[HSE] NaLuS2 (R-3m): computed min. direct gap = 4.36 eV
[vdW-DF3-opt2] defect chalcopyrite ZnGa2Se4 (I-4): computed min. direct gap = 1.30 eV; vs experiment: band gap 2.2 eV (defect chalcopyrite, 298 K, approximate)
[LDA] stolzite (PbWO4): computed min. direct gap = 3.11 eV; vs experiment: optical gap 4.3 eV (exciton peak from polarized reflectivity)
[DD-r²SCANH with spin-orbit coupling] ZrSiO4 (I41/amd), on the r2SCAN structure: computed min. direct gap = 8.00 eV
[HSE06, corrected for spin-orbit coupling] tetragonal zircon BiVO4 (I41/amd): computed min. direct gap = 3.58 eV
[G0W0 from r²SCAN] KInS2 (C2/c), on the r2SCAN+rVV10 structure: computed min. direct gap = 3.91 eV
[G0W0 from r²SCAN] 2H-WSe2, structure relaxed with r2SCAN+rVV10: computed min. direct gap = 1.93 eV; vs experiment: smallest direct gap 1.69 eV (as the energy of the A exciton, extrapolated to 0 K, by reflectance contrast spectroscopy, on a flake 20 nm thick)
[PBE0] Cs2Hg3I8 (Cm) (remark: it relaxed far from the starting structure): computed min. direct gap = 3.52 eV
[r²SCANh] BiVO2(SeO3)2 (P21/c), geometry optimized with r2SCAN: computed min. direct gap = 3.45 eV
[HSE] o-LiBH4: computed min. direct gap = 8.32 eV
[HSE] CaAl2Si2O7(OH)2·H2O (Cmcm): computed min. direct gap = 7.19 eV
[r²SCANh] K2ZnSn2Se6 (P4/ncc): computed min. direct gap = 2.63 eV
[PBE0] GdFe3(BO3)4 (R32), based on the r²SCAN + U crystal structure: computed min. direct gap = 4.54 eV
[optB86b-vdW] MoBr3 (Pmmn): computed min. direct gap = 1.20 eV
[DD-r²SCANH with spin-orbit coupling] CsSbS2 (P21/c), on the r2SCAN+rVV10 structure: computed min. direct gap = 3.32 eV
[SCAN] Ba5In4Te4S7 (Imm2): computed min. direct gap = 1.59 eV; vs experiment: band gap 2.13 eV (optical absorption edge)